{"compound": "tetragonal Ag2Al3", "space_group": "I4/mmm", "method": "LDA", "remark": "doubtful", "near-Fermi-level density of states (DOS, window half-width ≈ 0.2 eV) [states/eV per atom]": 0.324}
{"compound": "hexagonal IrRh3", "space_group": "P6_3/mmc", "system": "in the Rh3Co lattice", "method": "r2SCAN-L", "near-Fermi-level density of states (DOS, window half-width ≈ 0.2 eV) [states/eV per atom]": 1.386}
{"compound": "Ba4Mg4AlGa3", "space_group": "I4mm", "system": "+0.75% uniaxial strain along [110]", "method": "r2SCAN", "mean transverse strain ε_trans [%]": -0.186}
{"compound": "Bi2OS2", "space_group": "P4/nmm", "method": "HSE06+D3", "theoretical energy band gap [eV]": 1.28, "observed": "band gap 0.99 eV (tetragonal layered, CeOBiS2 type, powder, diffuse reflectance)"}
{"compound": "rhombohedral rubidium hexafluorotantalate(V) (RbTaF6)", "space_group": "R-3m", "method": "PBEsol", "energy at which optical absorption first reaches 10 per micrometre [eV]": 6.612, "R(589 nm) [%]": 4.153, "n(589 nm)": 1.512, "589 nm extinction coefficient": 0.000, "n(193 nm)": 2.027, "193 nm extinction coefficient": 0.016}
{"compound": "trigonal Co4IrNi3", "space_group": "P3m1", "method": "PET-OMat-S (machine-learned potential)", "E_form [eV per atom]": 0.05}
{"compound": "monoclinic Al4CoTa2", "space_group": "Cm", "method": "HSE06", "near-Fermi-level density of states (DOS, window half-width ≈ 0.2 eV) [states/eV per atom]": 0.220, "near-EF spin polarization [%]": 13.68, "largest atomic spin magnetic moment [μB]": 1.841}
{"compound": "tetragonal Hf2Rh", "space_group": "I4/mmm", "method": "PBEsol", "near-Fermi-level density of states (DOS, window half-width ≈ 0.2 eV) [states/eV per atom]": 0.733, "Fermi velocity averaged over the Fermi surface [10⁵ m/s]": 3.660}
{"compound": "orthorhombic CdPb2Se4Sn", "space_group": "Cmmm", "method": "PBEsol", "remark": "without LO-TO splitting", "highest-frequency Γ mode without LO–TO splitting [1/cm]": 160}
{"compound": "cubic Al2CoNi", "space_group": "Fm-3m", "method": "r2SCAN", "E_form [eV per atom]": -0.62}
{"compound": "tetragonal AgBaHfKS4", "space_group": "P-42c", "method": "PBEsol", "effective mass of electrons [m_0]": 0.90}
{"compound": "cubic barium aluminum niobate (Ba2AlNbO6)", "space_group": "Fm-3m", "method": "r2SCAN", "E_form [eV per atom]": -3.28}
{"compound": "BaPr2Sc2O7", "space_group": "I4/mmm", "method": "PBEsol", "E_form [eV per atom]": -3.41}
{"compound": "monoclinic ordered Sc2S0.5Te2.5", "space_group": "C2/m", "method": "PBEsol", "near-Fermi-level density of states (DOS, window half-width ≈ 0.2 eV) [states/eV per atom]": 0.303}
{"compound": "tetragonal Cd4SSe2Te", "space_group": "P4/mmm", "system": "at 4.5 GPa", "method": "r2SCAN", "volume change [%]": -5.770}
{"compound": "monoclinic CGe3Pb2", "space_group": "Cm", "system": "at 4 GPa", "method": "r2SCAN", "first-shell Pb bond distance (max.) [angstrom]": 2.355, "volume change [%]": -5.582}
{"compound": "cubic Fe3Ge", "space_group": "Pm-3m", "system": "uniaxial [001] strain of -2%", "method": "LDA", "V/N [Å3/atom]": 11.0, "observed": "unstrained Fe3Ge (P63/mmc): volume 12.21 Å³/atom (diffraction)"}
{"compound": "tetragonal Ag4CeIn2Y", "space_group": "P4/mmm", "method": "MACE-MPA-0 (machine-learned potential)", "remark": "without LO-TO splitting", "highest-frequency Γ mode without LO–TO splitting [1/cm]": 143}
{"compound": "V5Ru3", "space_group": "P4/mmm", "system": "+2.25% biaxial strain in the (001) plane", "method": "r2SCAN", "a-axis lattice constant [angstrom]": 3.031, "c [angstrom]": 11.85, "ρ [g/cm³]": 8.512, "nearest-neighbor distance averaged over all atoms [angstrom]": 2.595, "minimum distance from Ru to its nearest neighbors [angstrom]": 2.608, "first-shell Ru bond distance (max.) [angstrom]": 2.618}
{"compound": "hexagonal AuMg2Mn2Ru", "space_group": "P6_222", "method": "PBE", "a-axis lattice constant [angstrom]": 5.317, "c [angstrom]": 13.23}
{"compound": "C2N2S", "space_group": "Pbca", "system": "+2% biaxial strain in the (100) plane", "method": "HSE06+D3(BJ)", "theoretical direct gap Eg,dir [eV]": 5.012}
{"compound": "NaAlSiO4", "space_group": "I-4", "method": "PBEsol", "effective mass of electrons [m_0]": 0.48}
{"compound": "triclinic AgBr3ClGa", "space_group": "P1", "method": "PBEsol+D3", "remark": "doubtful", "directionally averaged hole effective mass (harmonic mean) [m_0]": 2.513}
{"compound": "trigonal BaF6Mn2", "space_group": "P-31m", "method": "HSE06", "theoretical energy band gap [eV]": 4.63}
{"compound": "rhombohedral Bi7Ga5In2", "space_group": "R3m", "method": "PBEsol", "E_form [eV per atom]": 0.07}
{"compound": "KNbO3", "space_group": "P4mm", "system": "+1% biaxial strain in the (110) plane", "method": "r2SCAN", "remark": "doubtful", "effective mass of electrons [m_0]": 0.44}
{"compound": "trigonal Pb4Se7TeZn4", "space_group": "P3m1", "method": "GW (G₀W₀@r2SCAN)", "theoretical direct gap Eg,dir [eV]": 1.045}
{"compound": "C4H8N10O8", "space_group": "P-1", "system": "at 2 GPa", "method": "LDA", "remark": "doubtful", "effective mass of electrons [m_0]": 4.33}
{"compound": "Cu6BiSn", "space_group": "P-6m2", "method": "LAK", "near-Fermi-level density of states (DOS, window half-width ≈ 0.2 eV) [states/eV per atom]": 0.260}
{"compound": "tetragonal uranium nitride chloride (UNCl)", "space_group": "P4/nmm", "method": "PBEsol+U+D3(BJ)", "remark": "doubtful: it relaxed to a cell whose proportions differ from the given one's by over 8%", "V/N [Å3/atom]": 17.4, "observed": "volume 17.97 Å³/atom (diffraction)"}
{"compound": "rhombohedral C5HfNb2Si2", "space_group": "R3m", "system": "under biaxial strain of -4.5% in the (0001) plane", "method": "HSE06", "theoretical energy band gap [eV]": 0.00}
{"compound": "BaZnO2", "space_group": "P3121", "system": "-1.6% biaxial strain in the (10-10) plane", "method": "PET-MAD-S 1.6 (machine-learned potential)", "V/N [Å3/atom]": 16.5, "observed": "unstrained BaZnO2 (P3121): volume 17.00 Å³/atom (diffraction)"}